Calculated properties

Experimentally, GaAs (F-43m) has a volume of 22.59 Å³/atom (diffraction).
Task: estimate the bond-order (force field) result for zinc-blende GaAs [F-43m].
Answer: volume 22.7 Å³ per atom

Task: estimate the DFT-PBE result for cubic Ta4Si3C [Pm-3m, cubic].
Answer: volume 15.6 Å³ per atom

Task: estimate the r²SCAN+rVV10 result for SrTaO3 [R-3m].
Answer: volume 13.0 Å³ per atom

Q: What does DFT-PBEsol give for Al3AsP2O12 [C2]?
A: The volume is 13.4 Å³ per atom.

Q: What does DFT-PBEsol give for trigonal Na5Li [P-3m1, trigonal]?
A: The volume is 33.5 Å³ per atom.

Task: estimate the DFT-PBEsol result for orthorhombic InGa2As3 [Cmc21, orthorhombic].
Answer: volume 24.4 Å³ per atom

Task: estimate the rigid-ion Morse (force field) result for LiNbO3-type ZnTiO3 [R3c].
Answer: volume 10.1 Å³ per atom

Experiment gives PdCu3 (Pm-3m) a volume of 12.56 Å³/atom (diffraction).
Task: estimate the DFT-PBE result for L12 PdCu3 [Pm-3m, cubic].
Answer: volume 12.8 Å³ per atom

Task: estimate the SevenNet-0 (machine-learned potential) result for orthorhombic CdZnSnO4 [Imma, orthorhombic].
Answer: volume 13.4 Å³ per atom

Q: What does PET-OMAD-S (machine-learned potential) give for GaVC2 [P63mc]?
A: The volume is 11.8 Å³ per atom.

Task: estimate the DFT-PBE result for cubic Zn3CdTe4 [P-43m, cubic].
Answer: volume 30.9 Å³ per atom

Task: estimate the PET-MAD-S 1.6 (machine-learned potential) result for monoclinic InGaSb2 [Cm, monoclinic].
Answer: volume 32.0 Å³ per atom

Task: estimate the rev-vdW-DF2 result for monoclinic HfTaS2Te2 [P2/m, monoclinic].
Answer: volume 24.2 Å³ per atom

Task: estimate the PET-MAD-S 1.6 (machine-learned potential) result for cubic Sn3GeTe4 [Pm-3m, cubic].
Answer: volume 31.2 Å³ per atom

Task: estimate the WC result for orthorhombic TaV2NbO10 [Amm2, orthorhombic].
Answer: volume 15.4 Å³ per atom

Q: What does DFT-PBE give for GeWO5 [Pmc21]?
A: The volume is 14.9 Å³ per atom.

As measured, Li3As (P63/mmc) has a volume of 16.27 Å³/atom (diffraction).
Q: What does MACE-MPA-0 (machine-learned potential) give for hexagonal lithium arsenide [P63/mmc, hexagonal]?
A: The volume is 16.3 Å³ per atom.

Q: What does MACE-MPA-0 (machine-learned potential) give for SnSiO4 [C2]?
A: The volume is 18.6 Å³ per atom.

Q: What does MACE-MPA-0 (machine-learned potential) give for TiHfCN [R-3m]?
A: The volume is 11.1 Å³ per atom.

Task: estimate the RPBE result for cubic Sr2SnTiO6 [Fm-3m, cubic].
Answer: volume 13.4 Å³ per atom

Q: What does DFT-PBEsol give for hexagonal RuRh [P-6m2, hexagonal]?
A: The volume is 13.5 Å³ per atom.

Q: What does DFT (LDA) give for cubic Li6VBr2Cl6 [Fm-3m, cubic]?
A: The volume is 17.4 Å³ per atom.

Task: estimate the DFT-PBEsol result for monoclinic GeSiO4 [P21, monoclinic].
Answer: volume 14.8 Å³ per atom

Task: estimate the DFT-PBE result for tetragonal Ga4SbAs2P [P-42m, tetragonal].
Answer: volume 24.5 Å³ per atom